Simulation summary

TiMoN2 (No. 194), under biaxial strain of -2% in the (0001) plane / GGA-PBEsol / length of lattice vector a: 2.777 angstrom / c-axis lattice parameter: 11.18 angstrom / density ρ: 7.644 g/cm^3 / ⟨dNN⟩: 2.117 angstrom / minimum distance from Ti to its nearest neighbors: 2.106 angstrom / longest Ti bond length in the first coordination shell: 2.106 angstrom
Co3NiSi8 (No. 221) / GGA-PBEsol / length of lattice vector a: 5.323 angstrom / density ρ: 5.067 g/cm^3 / ⟨dNN⟩: 2.301 angstrom
orthorhombic MgGeN2 (Pna21), -3% biaxial strain in the (001) plane / DFT-LDA / length of lattice vector a: 5.296 angstrom / b lattice parameter: 6.368 angstrom / c-axis lattice parameter: 5.234 angstrom / density ρ: 4.702 g/cm^3 / ⟨dNN⟩: 1.875 angstrom / minimum distance from N to its nearest neighbors: 1.827 angstrom; vs experiment: MgGeN2 (wurtzite-derived orthorhombic, Pna21): a = 5.494, b = 6.611, c = 5.166 Å (powder, on the paper's own axes); unstrained MgGeN2 (Pna21): density 4.41 g/cm³ (X-ray density, X-ray powder diffraction)
BaSrFeBiO6 (No. 216) / GGA-PBEsol (remark: not the ground state) / length of lattice vector a: 8.179 angstrom / density ρ: 7.112 g/cm^3 / ⟨dNN⟩: 2.108 angstrom / minimum distance from Sr to its nearest neighbors: 2.897 angstrom / longest Sr bond length in the first coordination shell: 2.897 angstrom
Cs2O (No. 166) / GGA-PBE / length of lattice vector a: 4.264 angstrom / c-axis lattice parameter: 22.43 angstrom / density ρ: 3.976 g/cm^3 / ⟨dNN⟩: 2.893 angstrom; vs experiment: a = 4.269 Å (anti-CdCl2 type), density 4.68 g/cm³
ordered Ba0.5Sr0.5TiO3 (No. 225) / GGA-PBE / length of lattice vector a: 7.976 angstrom / density ρ: 5.455 g/cm^3 / ⟨dNN⟩: 2.159 angstrom / minimum distance from O to its nearest neighbors: 1.994 angstrom / longest O bond length in the first coordination shell: 1.994 angstrom
TiMoCo4 (F-43m) / GGA-PBEsol / length of lattice vector a: 6.533 angstrom / density ρ: 9.040 g/cm^3 / ⟨dNN⟩: 2.436 angstrom
Y3Sc2InN6 (No. 8), under biaxial strain of -2% in the (001) plane / GGA-PBEsol / length of lattice vector a: 14.17 angstrom / b lattice parameter: 3.270 angstrom / c-axis lattice parameter: 6.732 angstrom / density ρ: 6.076 g/cm^3 / ⟨dNN⟩: 2.249 angstrom / minimum distance from In to its nearest neighbors: 2.248 angstrom
SnGeBi2Te5 (R3m), -1.2% biaxial strain in the (0001) plane / rev-vdW-DF2 / length of lattice vector a: 4.299 angstrom / c-axis lattice parameter: 55.06 angstrom / density ρ: 7.049 g/cm^3 / ⟨dNN⟩: 3.019 angstrom / minimum distance from Te to its nearest neighbors: 2.864 angstrom / longest Te bond length in the first coordination shell: 3.289 angstrom
Lu3Cr6NiC2 (No. 63) / GGA-PBE / length of lattice vector a: 5.513 angstrom / b lattice parameter: 8.537 angstrom / c-axis lattice parameter: 14.42 angstrom
Fe2Te3O9 (No. 176) / PBE+U / length of lattice vector a: 8.346 angstrom / c-axis lattice parameter: 7.551 angstrom
YSc5N6 (No. 47) / r²SCAN / length of lattice vector a: 3.233 angstrom / b lattice parameter: 4.591 angstrom / c-axis lattice parameter: 9.721 angstrom / density ρ: 4.578 g/cm^3 / ⟨dNN⟩: 2.260 angstrom / minimum distance from N to its nearest neighbors: 2.240 angstrom
Na2CdGeO4 (No. 25) / GGA-PBEsol / length of lattice vector a: 2.977 angstrom / b lattice parameter: 4.300 angstrom / c-axis lattice parameter: 7.240 angstrom / density ρ: 5.287 g/cm^3 / ⟨dNN⟩: 2.092 angstrom
RuCoNi (No. 107) / GGA-PBEsol / length of lattice vector a: 2.552 angstrom / c-axis lattice parameter: 10.46 angstrom / density ρ: 10.66 g/cm^3 / ⟨dNN⟩: 2.477 angstrom
ordered In0.4Ga0.6P0.4As0.6 (No. 44), under uniaxial strain of -3% in the [001] direction / GGA-PBEsol / length of lattice vector a: 4.085 angstrom / b lattice parameter: 4.106 angstrom / c-axis lattice parameter: 27.98 angstrom / density ρ: 5.134 g/cm^3 / ⟨dNN⟩: 2.443 angstrom / minimum distance from Ga to its nearest neighbors: 2.393 angstrom
Mn2SnMoO7 (No. 8) / DFT-LDA / length of lattice vector a: 6.686 angstrom / b lattice parameter: 8.550 angstrom / c-axis lattice parameter: 5.299 angstrom / density ρ: 4.935 g/cm^3 / ⟨dNN⟩: 1.884 angstrom / interaxial angle β in the conventional cell: 104.1 deg